How well do first-principles methods describe Dy4FeGa12 (Im-3m)?

Volume: calculated: DFT (r2SCAN) 18.23 Å³/atom | expt.: 18.29 Å³/atom (298 K, diffraction)